First-principles data

CO2 (P3221), (0001) surface, 6.1 Å film
functional: PET-MAD-S 1.6 (machine-learned potential)
surface energy: -0.88 J/m²

PtCdPb (F-43m)
functional: MACE-MPA-0 (machine-learned potential)
shear modulus (Hill average): 13.67 GPa
Young's modulus (Hill average): 37.88 GPa
elastic constant C11: 76.73 GPa
elastic constant C12: 44.56 GPa
elastic constant C44: 12.26 GPa
Poisson's ratio (Hill average): 0.386

tetragonal lead(II,IV) oxide, V_O[0] (site 1 of 2), 28-atom supercell
functional: PW91
calculated widest gap near the Fermi level: 0.953 eV
calculated gap between filled and empty levels: 0.953 eV
experimental value: undoped Pb3O4 (P42/mbc): band gap = 2.1 eV (diffuse reflectance spectroscopy)

Be4 Ni1 Si1 (#216), Be_Si[0], 24-atom supercell
functional: DFT (PBE)
remark: doubtful: the average over energy may be far from the value at the Fermi level itself, and can even change the other way
density of states within about 0.4 eV of the Fermi level: 0.239 states/eV per atom

In2GaP3 (I-4m2), (100) surface, 4.0 Å film
functional: DFT (r2SCAN)
remark: doubtful: it includes the strain energy of another functional's geometry
surface energy: 0.62 J/m²

C2 Si1 (#156), (112̄0) facet, 4.4 Å thick film
functional: WC
remark: doubtful: it includes the strain energy of another functional's geometry
surface energy: 2.38 J/m²

ordered Ga₀.₈Al₀.₂As (#44), (100) facet, 6.0 Å thick film
functional: PET-OMat-S (machine-learned potential)
surface energy: 0.62 J/m²

As1 Bi2 Sb1 Se3 Te3, free-standing 2D crystal
functional: SevenNet-0+D3(BJ) (machine-learned potential)
formation energy: -0.14 eV per atom

wurtzite zinc oxide (#186), N_O, with 12.5% nitrogen
functional: DFT (PBEsol)
lattice constant a: 3.216 Å
lattice constant c: 5.243 Å
mean distance from the doped site to its 4 nearest neighbours: 1.927 Å
change in volume per atom: -0.262 %

Al3 B2 P5 (#44), (100) facet, 5.4 Å thick film
functional: DFT (PBEsol)
electron affinity: 5.24 eV

Ge2 Se1 Sn1 Te2 (#156), (010) facet, 4.2 Å thick film
functional: DFT (PBE)
electron affinity: 3.94 eV

Zn3CdCl6Br2 (P3m1)
functional: PBE+D3(BJ)
density: 4.065 g/cm³
mean distance to the nearest neighbour: 2.548 Å
lattice constant a: 3.673 Å
lattice constant c: 23.82 Å
mean distance from Cd to its 6 nearest neighbours: 2.621 Å
mean distance from Zn to its 6 nearest neighbours: 2.536 Å

SnSiC2 (R3m)
functional: DFT (PBE)
lattice constant a: 3.349 Å
lattice constant c: 16.50 Å
density: 5.309 g/cm³
mean distance to the nearest neighbour: 1.963 Å
shortest distance between two atoms: 1.862 Å

Al2 As6 Ga1 In3 (#6)
functional: PBE+D3
remark: doubtful: the gap is so narrow that the bands may be inverted
hole mass (harmonic mean over directions): 0.068 m_e

alpha-NaFeO2-type potassium bismuth sulfide, (101̄0) facet, 10.8 Å thick film
functional: PBEsol+D3(BJ)
remark: doubtful: it includes the strain energy of another functional's geometry
surface energy: 1.00 J/m²

ordered Sn₀.₂₅Si₀.₇₅ (#10), (100) facet, hydrogen-terminated film, 11.4 Å thick
functional: DFT (r2SCAN)
ionization potential: 4.58 eV

L10 AuCu (#123), (110) facet, 4.0 Å thick film
functional: DFT (PBEsol)
mean distance to the nearest neighbour: 2.614 Å
distance between the film's outermost nuclei: 2.113 Å
shortest distance between two atoms: 2.614 Å

AlBAs2 (R3m), S substituting for As (next to 1 B), 1 in 14
functional: DFT (LDA)
lattice constant a: 3.606 Å
lattice constant c: 18.52 Å
mean distance from the doped site to its nearest neighbour: 1.986 Å
change in volume per atom: -1.949 %

Al3 Ga1 In4 O12 (#146)
functional: MACE-MPA-0 (machine-learned potential)
remark: doubtful: the cell and its end members may not have kept one structure
energy of mixing from InAlO3 and InGaO3 in the R32 structure: 0.546 meV/atom

ordered MgSe₀.₇₅Te₀.₂₅ (#8)
functional: SevenNet-l3i5+D3(BJ) (machine-learned potential)
volume: 27.5 Å³ per atom

ordered Si₀.₅Sn₀.₅ (#166), (0001) facet, hydrogen-terminated film, 20.6 Å thick
functional: DFT (LDA)
ionization potential: 4.62 eV

NbMoSe2Te2 (P3m1)
functional: DFT (PBE)
density of states within about 0.4 eV of the Fermi level: 0.451 states/eV per atom

Ga1 In2 Sn3 (#119)
functional: DFT (PBE)
remark: doubtful: the cell is unstable against strain in DFT
elastic constant C11: -54.39 GPa
elastic constant C12: 160.0 GPa
elastic constant C13: 25.86 GPa
elastic constant C33: 66.79 GPa
elastic constant C44: -10.70 GPa

KTaO3 (Pm-3m)
functional: DFT (PBE)
volume: 13.1 Å³ per atom
experimental value: volume = 12.69 Å³/atom (298 K, diffraction)